With HSE06+D3(BJ), we obtain for ZrS3 (P21/m) a volume of 20 Å³ per atom. Calculations on Al3GaN4 (P-4m2) (under biaxial strain of -1.2% in the (001) plane) with PET-OMAD-S+D3(BJ) (machine-learned potential) yield a volume of 10 Å³ per atom. Calculations on CaF4Hg (P4/mmm) (periodic 1/1 multilayer) with GGA-PBEsol yield a volume of 14 Å³ per atom. With GGA-PBEsol, we obtain for Sn5Sr (P6/mmm) a volume of 28 Å³ per atom. Calculations on CdAt2 (P42/nmc) with r2SCAN+D4 yield a volume of 45 Å³ per atom. With BLYP, we obtain for RhV (Pm-3m) a volume of 15 Å³ per atom. When RhV (P4/mmm) is measured, the volume is 13.58 Å³/atom (diffraction). Calculations on AgLiO2 (Pmna) with HSE yield a volume of 12 Å³ per atom. With HISS+SOC, we obtain for AlZr3 (P-6m2) a volume of 22 Å³ per atom. In experiments on AlZr3 (Pm-3m), the volume is 21.18 Å³/atom (diffraction). With WC, we obtain for K2LiSb (R3m) a volume of 33 Å³ per atom. Calculations on K2La2SSe3 (P3m1) with vdW-DF-cx yield a volume of 31 Å³ per atom. Calculations on CaO6Sn2Sr (Pmc2_1) with GGA-PBEsol yield a volume of 13 Å³ per atom. With GGA-PBEsol, we obtain for As3Ga4InP2 (I-4m2) a volume of 23 Å³ per atom. Calculations on Sn3Sb2Se6 (P-31m) with HSE yield a volume of 29 Å³ per atom. Calculations on Ta4Ge3P (C2) with OFR2 yield a volume of 17 Å³ per atom. Calculations on CuGaY2 (Fm-3m) with MS-PBEl yield a volume of 22 Å³ per atom. Calculations on AlAs2Bi3Ga4 (Imm2) with LDA yield a volume of 27 Å³ per atom. With LDA, we obtain for AgMg5 (P-62m) a volume of 20 Å³ per atom. With HSE, we obtain for NiTa3 (P4/mmm) a volume of 16 Å³ per atom. Calculations on Al4GeO8 (C2/m) (+1% [100] uniaxial strain) with rigid-ion Morse (force field) yield a volume of 10 Å³ per atom. With GGA-PBEsol, we obtain for InSb2Sn (R-3m) a volume of 28 Å³ per atom. Calculations on MoRe2S5Te (Cm) with BEEF-vdW yield a volume of 21 Å³ per atom. Calculations on Ag7Al (Fm-3m) with GGA-PBEsol yield a volume of 16 Å³ per atom. Calculations on Rb3K3OTe2 (Fmm2) with GGA-PBEsol yield a volume of 35 Å³ per atom. With SevenNet-l3i5 (machine-learned potential), we obtain for TiTa2Mo3 (Cmm2) a volume of 17 Å³ per atom. With r2SCAN+D3(BJ), we obtain for AcScTeO6 (P312) a volume of 15 Å³ per atom. Calculations on BaO6SSe (R3) with HSE06+D3(BJ) yield a volume of 22 Å³ per atom. Calculations on ε-Ag3Sn (Pmmn) (+1% biaxial strain in the (001) plane) with HSE yield a volume of 19 Å³ per atom. As measured, unstrained Ag3Sn (Pmmn) has a volume of 18.49 Å³/atom (diffraction). With PET-OMAD-S (machine-learned potential), we obtain for Zr6Al2GaC3 (C2/m) (-3% biaxial strain in the (001) plane) a volume of 16 Å³ per atom. Calculations on CdCsI6Sc (P312) with r²SCAN yield a volume of 49 Å³ per atom. Calculations on NiTaTi2 (P4/mmm) with HISS yield a volume of 15 Å³ per atom. With PET-OMat-S (machine-learned potential), we obtain for AgGa2Ni2 (P-3m1) a volume of 15 Å³ per atom. With HSE, we obtain for LaAlO3 (Imma) a volume of 11 Å³ per atom. Experiment gives LaAlO3 (Pm-3m) a volume of 11.08 Å³/atom (diffraction).